According to mBEEF, ScInGaNiO6 (space group R3) (remark: doubtful: it includes the strain energy of another functional's geometry) has a formation energy from the elements of -2.10 eV per atom.
According to r2SCAN+D3(BJ), C$_{18}$H$_{14}$O$_{2}$S$_{2}$ (space group P$\bar{1}$) has a softest optical mode frequency at q = 0 (negative if unstable) of 52.28 cm-1.
According to MS-B86bl, Cr$_{2}$Y$_{2}$C$_{3}$ (space group C2/m) ((001) plane strained biaxially by +2%) has a density of electronic states g(E) within roughly 0.2 eV on either side of the Fermi level of 0.669 states/eV per atom, a strain energy per atom of 8.406 meV/atom and an average in-plane normal stress (+ tensile, − compressive) of 4.843 GPa.
According to SOGGA, Ba$_{2}$GeO$_{2}$S$_{2}$ (space group P2$_{1}$/m) has a theoretical E$_{g}$ (direct) of 2.821 eV.
At the MACE-MPA-0 (machine-learned potential) level, Zn$_{2}$Cd$_{5}$Te$_{7}$ (space group R3m) shows a bulk modulus B$_{0}$ of 36 GPa.
According to HSEsol, Ru2Cu3 (space group R-3m) has a volume of 12.4 Å³ per atom.
At the MACE-MPA-0+D3(BJ) (machine-learned potential) level, AgLiSc$_{2}$Te$_{4}$ (space group Ima2) (remark: without LO-TO splitting) shows a highest Γ-point phonon frequency of 372 cm-1.
According to DFT-r2SCAN, Pd$_{8}$SbP$_{2}$ (space group C2/m) ((100) plane strained biaxially by -1.5%) has a largest Pd–ligand distance in the first coordination shell of 2.485 angstrom and an ε$_{⊥}$ (normal to the (100) plane) of 1.633 %.
At the DFT-PBEsol level, CuPdAgIn (space group Pmm2) shows a reflectance R at λ = 589 nm of 61.64 %, an optical extinction coefficient at a wavelength of 589 nm of 3.257, a 193 nm refractive index of 1.329 and an optical extinction coefficient at a wavelength of 193 nm of 1.659.
According to DFT (LDA), Fe$_{2}$LaGe (space group P6$_{3}$/mmc) has a volume of 17.8 Å³ per atom.
At the DFT-r2SCAN level, WNiSb$_{2}$ (space group P6$_{3}$/mmc) shows a density of electronic states g(E) within roughly 0.2 eV on either side of the Fermi level of 0.384 states/eV per atom, a polycrystalline shear modulus in the Voigt-Reuss-Hill approximation of 67.27 GPa, a Hill Young's modulus E$_{H}$ of 173.6 GPa, a C$_{11}$ of 189.4 GPa, a C$_{12}$ of 91.74 GPa and a C$_{13}$ of 116.8 GPa.
At the DFT-PBEsol level, Y2TaNbO8 (space group P2) shows a hole effective mass (harmonic mean over directions) of 1.761 m0 and a median energy of optical excitations of 8.129 eV.
According to DFT-r2SCAN, Al$_{4}$Nb$_{2}$Lu (space group I4/mmm) ((001) plane strained biaxially by +1%) has an a of 6.895 angstrom, a c of 5.417 angstrom, a ρ of 6.045 g/cm³, a mean NN distance of 2.732 angstrom, a minimum distance from Lu to its nearest neighbors of 2.979 angstrom and a largest Lu–ligand distance in the first coordination shell of 3.704 angstrom.
At the r2SCAN-L level, PbAg$_{2}$BaSSe$_{3}$ (space group Cm) shows a volume of 27.7 Å³ per atom.
According to DFT-r2SCAN, rutile ruthenium(IV) oxide ((001) plane strained biaxially by -3%) has a volume of 10.0 Å³ per atom. Experimentally, unstrained RuO2 (P42/mnm) has a volume of 10.46 Å³/atom (diffraction).
According to DFT (LDA), La$_{2}$AsSe (space group Fmmm) has a density of electronic states g(E) within roughly 0.4 eV on either side of the Fermi level of 0.450 states/eV per atom.
According to PET-OMAD-S (machine-learned potential), AlIrLu (space group P$\bar{6}$2m) ((0001) plane strained biaxially by -1.2%) (remark: without LO-TO splitting) has a highest Γ-point phonon frequency of 360 cm-1.
According to DFT-r2SCAN, Ni$_{2}$Fe$_{7}$ (space group P$\bar{3}$m1) ((0001) plane strained biaxially by +3.6%) has a volume of 12.2 Å³ per atom.
At the DFT-r2SCAN level, ordered Sb$_{2}$Se$_{0.5}$Te$_{2.5}$ (space group Imm2) (pressurized to 4.5 GPa) shows a volume of 28.6 Å³ per atom.
According to DFT-PBEsol, Ni$_{3}$Au$_{3}$Co (space group Imm2) has a density of electronic states g(E) within roughly 0.2 eV on either side of the Fermi level of 1.109 states/eV per atom, a spin polarization near the Fermi level of -57.79 % and a largest on-site spin moment of 1.823 Bohr magnetons.
According to DFT (LDA), Ir$_{3}$Ta (space group R$\bar{3}$m) (remark: doubtful: it includes the strain energy of another functional's geometry) has a total-energy difference E − E_Pm$\bar{3}$m of 3.55 meV/atom.
At the DFT-r2SCAN level, Sr2CaNAs (space group P4/mmm) shows an a of 5.097 angstrom, a c of 4.775 angstrom, a ρ of 4.072 g/cm³ and a mean NN distance of 2.673 angstrom.
At the DFT-HSE06 level, Pt$_{4}$RuTa (space group F$\bar{4}$3m) (remark: without LO-TO splitting) shows a highest Γ-point phonon frequency of 313 cm-1.
According to DFT-HSE06, Co$_{3}$Mn (space group P6$_{3}$/mmc) has a magnetization M of 2.55 Bohr magnetons per atom. Measurements on Co0.75Mn0.25 (alloy, Fm-3m) find a saturation moment per atom of 0.5 μB (magnetisation).